{"formula": "Ga4SiC4", "sg": "P63mc", "xc": "DFT-r2SCAN", "average volume per atom [Å³ per atom]": 11.9}
{"formula": "Mn2Hg2STe3", "sg": "R3m", "xc": "DFT-HSE06", "remark": "not the ground state", "net magnetization [μB/atom]": 1.25}
{"formula": "MgCd2Hg2Te5", "sg": "Imm2, #44", "case": "(001) plane strained biaxially by +4.5%", "xc": "PET-OMat-S (machine-learned potential)", "average volume per atom [Å³ per atom]": 37.0}
{"formula": "Ba2SrSn3O9", "sg": "Cmmm, #65", "xc": "DFT-r2SCAN", "remark": "doubtful: it includes the strain energy of another functional's geometry", "E_form [eV atom⁻¹]": -2.49}
{"formula": "InFeIr2", "sg": "Pm-3m, #221", "xc": "vdW-DF-C09", "remark": "doubtful: it includes the strain energy of another functional's geometry", "ΔE relative to the Fm-3m configuration [meV/atom]": -38.89}
{"formula": "MgLaPd", "sg": "P-62m", "xc": "WC", "electronic density of states near the Fermi level (within about 0.2 eV) [states/eV per atom]": 0.712}
{"formula": "MgAl2ZrO6", "sg": "P-3m1, #164", "xc": "SevenNet-0 (machine-learned potential)", "remark": "without LO-TO splitting", "top zone-centre optical mode [cm⁻¹]": 882}
{"formula": "Pd2InTe", "sg": "P-6m2, #187", "xc": "MACE-MPA-0 (machine-learned potential)", "K0 [GPa]": 76}
{"formula": "Ge2SnSiO8", "sg": "Pmmm, #47", "xc": "DFT-PBEsol", "electron band mass [mₑ]": 0.24}
{"formula": "C12H12N2Te2", "sg": "P-1, #2", "xc": "r2SCAN+D3(BJ)-ATM+SOC", "average volume per atom [Å³ per atom]": 11.4, "measured": "volume = 11.63 Å³/atom (93 K, diffraction)"}
{"formula": "WGa", "sg": "I41/amd, #141", "xc": "DFT-r2SCAN", "electronic density of states near the Fermi level (within about 0.4 eV) [states/eV per atom]": 0.545}
{"formula": "LiHfRhGe", "sg": "F-43m", "xc": "PBEsol+DMFT", "calculated bandgap [eV]": 1.56}
{"formula": "RbTlSc2Se4", "sg": "P-6m2", "xc": "DFT-PBEsol", "E_form [eV atom⁻¹]": -1.43}
{"formula": "NaFeF3", "sg": "Cmcm, #63", "xc": "WC", "net magnetization [μB/atom]": 0.80}
{"formula": "C10H10Cl2CdN6O2", "sg": "P-1", "case": "at 3 GPa", "xc": "HSE12s", "calculated bandgap [eV]": 3.69}
{"formula": "C8H8N18O8", "sg": "P-1, #2", "case": "(001) plane strained biaxially by +1%", "xc": "r2SCAN+D3(BJ)", "calculated bandgap [eV]": 1.90}
{"formula": "CTe14", "sg": "R-3m", "xc": "HSE06+D3", "absorption edge at α = 10 μm⁻¹ [eV]": 1.723, "R at 589 nm [%]": 33.98, "RI at 589 nm": 3.629, "imaginary refractive index (589 nm)": 0.750, "RI at 193 nm": 1.870, "imaginary refractive index (193 nm)": 1.010}
{"formula": "PtPdGeSi", "sg": "Pm, #6", "case": "+1% uniaxial deformation along [001]", "xc": "SevenNet-l3i5 (machine-learned potential)", "average volume per atom [Å³ per atom]": 16.1}
{"formula": "wurtzite-stannite Cu2CdGeS4", "sg": "Pmn21", "case": "+0.8% uniaxial strain along [001]", "xc": "DFT-HSE06", "average volume per atom [Å³ per atom]": 20.2, "measured": "unstrained Cu2CdGeS4 (Pmn21): volume = 19.85 Å³/atom (diffraction)"}
{"formula": "FeCoPd4Ni5", "sg": "Cm", "xc": "DFT-r2SCAN", "net magnetization [μB/atom]": 0.92}
{"formula": "Fe5Co5PtNi", "sg": "Imm2, #44", "xc": "MACE-MPA-0 (machine-learned potential)", "E_form [eV atom⁻¹]": -0.04}
{"formula": "InAlSbAs", "sg": "P3m1, #156", "xc": "DFT-r2SCAN", "hole effective mass (harmonic mean over directions) [mₑ]": 0.132, "Voigt–Reuss–Hill shear modulus [GPa]": 29.88, "VRH Young's modulus [GPa]": 76.22, "C11 [GPa]": 100.1, "C12 [GPa]": 39.29}
{"formula": "Sn3Ge12Si", "sg": "R3m, #160", "case": "(0001) plane strained biaxially by +0.8%", "xc": "DFT-HSE06", "calculated bandgap [eV]": 0.00}
{"formula": "Hf2Sn3S2Se8", "sg": "P3m1, #156", "case": "(0001) plane strained biaxially by +1.5%", "xc": "DFT (LDA)", "calculated bandgap [eV]": 0.57}